Q: What does DFT-r2SCAN give for AuNa$_{2}$As [No. 63]?
A: The calculated least direct gap slope with log volume is 0.00 eV and the hydrostatic bulk modulus is 33.1 GPa.

Task: estimate the r2SCAN+rVV10 result for AlGa$_{2}$AsTe$_{3}$ [No. 8].
Answer: calculated least direct gap slope with log volume -4.29 eV and hydrostatic bulk modulus 43.4 GPa

Task: estimate the DFT-r2SCAN result for Zr$_{3}$Gd$_{4}$O$_{12}$ [No. 2].
Answer: calculated least direct gap slope with log volume 0.91 eV, log moment slope with log volume 0.02 and hydrostatic bulk modulus 164 GPa

Task: estimate the DFT-r2SCAN result for HfCu$_{4}$S$_{4}$ [No. 121].
Answer: calculated least direct gap slope with log volume -3.38 eV and hydrostatic bulk modulus 80.1 GPa

Experimentally, SnS2 (berndtite, P-3m1) has a bulk modulus of 29 GPa (single crystal, linear P-V fit to 5 GPa, static compression).
Q: What does r2SCAN+rVV10 give for tin disulfide [No. 166]?
A: The calculated least direct gap slope with log volume is 2.21 eV and the hydrostatic bulk modulus is 18.5 GPa.

Q: What does r2SCAN+U give for PdNi$_{2}$F$_{8}$ [No. 12]?
A: The calculated least direct gap slope with log volume is -0.38 eV, the log moment slope with log volume is 0.04 and the hydrostatic bulk modulus is 85.3 GPa.

Q: What does r2SCAN+rVV10 give for In$_{2}$CaSe$_{4}$ [No. 97]?
A: The calculated least direct gap slope with log volume is -0.48 eV and the hydrostatic bulk modulus is 35.1 GPa.

Q: What does r2SCAN+rVV10 give for Bi$_{2}$AgSbS$_{6}$ [No. 146]?
A: The calculated least direct gap slope with log volume is -1.60 eV and the hydrostatic bulk modulus is 40.1 GPa.

Task: estimate the DFT-r2SCAN result for SnMgF$_{4}$ [No. 36].
Answer: calculated least direct gap slope with log volume 1.59 eV and hydrostatic bulk modulus 42.4 GPa

Task: estimate the r2SCAN+U result for Fe2(SeO4)3 [R-3].
Answer: calculated least direct gap slope with log volume -1.35 eV, log moment slope with log volume -0.02 and hydrostatic bulk modulus 46.7 GPa

Q: What does DFT-r2SCAN give for In6TeO12 [R-3]?
A: The calculated least direct gap slope with log volume is -5.07 eV and the hydrostatic bulk modulus is 171 GPa.

Q: What does r2SCAN+U give for KNa2FeO3 [Pnma]?
A: The calculated least direct gap slope with log volume is -2.34 eV, the log moment slope with log volume is 0.08 and the hydrostatic bulk modulus is 60.3 GPa.

Q: What does DFT-r2SCAN give for Ti$_{3}$ZnLa$_{2}$O$_{10}$ [No. 119]?
A: The calculated least direct gap slope with log volume is 1.29 eV and the hydrostatic bulk modulus is 139 GPa.

Experimentally, MoTe2 (P63/mmc) has a bulk modulus of 39.41 GPa (powder, synchrotron X-ray diffraction in a diamond anvil cell).
Q: What does r2SCAN+rVV10 give for molybdenum ditelluride [No. 187]?
A: The calculated least direct gap slope with log volume is -0.91 eV and the hydrostatic bulk modulus is 24.0 GPa.

Q: What does DFT-r2SCAN give for HgNaPO$_{4}$ [No. 63]?
A: The calculated least direct gap slope with log volume is -2.32 eV and the hydrostatic bulk modulus is 67.1 GPa.

Q: What does r2SCAN+U give for TiCr$_{2}$MnO$_{6}$ [No. 146]?
A: The calculated least direct gap slope with log volume is 3.37 eV, the log moment slope with log volume is 0.22 and the hydrostatic bulk modulus is 208 GPa.

Q: What does r2SCAN+U give for Cu3Mn(SeO3)4 [P-1]?
A: The calculated least direct gap slope with log volume is 1.25 eV, the log moment slope with log volume is 0.12 and the hydrostatic bulk modulus is 62.7 GPa.

Q: What does r2SCAN+rVV10 give for Nd$_{2}$(C$_{2}$O$_{4}$)$_{3}$·6H$_{2}$O [No. 2] (remark: 4f levels left out)?
A: The calculated least direct gap slope with log volume is 0.42 eV and the hydrostatic bulk modulus is 28.7 GPa.

Task: estimate the DFT-r2SCAN result for TaCrMg$_{2}$N$_{4}$ [No. 10].
Answer: calculated least direct gap slope with log volume 1.89 eV, log moment slope with log volume 0.41 and hydrostatic bulk modulus 213 GPa

When MnO2 (P42/mnm) is measured, the bulk modulus is 260 GPa (pyrolusite, isothermal).
Task: estimate the r2SCAN+U result for beta-manganese dioxide [No. 136].
Answer: calculated least direct gap slope with log volume -4.32 eV, log moment slope with log volume 0.50 and hydrostatic bulk modulus 249 GPa

Task: estimate the r2SCAN+rVV10 result for Ge$_{3}$AsP$_{2}$ [No. 12].
Answer: calculated least direct gap slope with log volume 5.31 eV and hydrostatic bulk modulus 20.3 GPa

Q: What does DFT-r2SCAN give for brannerite-type copper metavanadate [No. 12]?
A: The calculated least direct gap slope with log volume is 0.52 eV, the log moment slope with log volume is 0.17 and the hydrostatic bulk modulus is 26.5 GPa.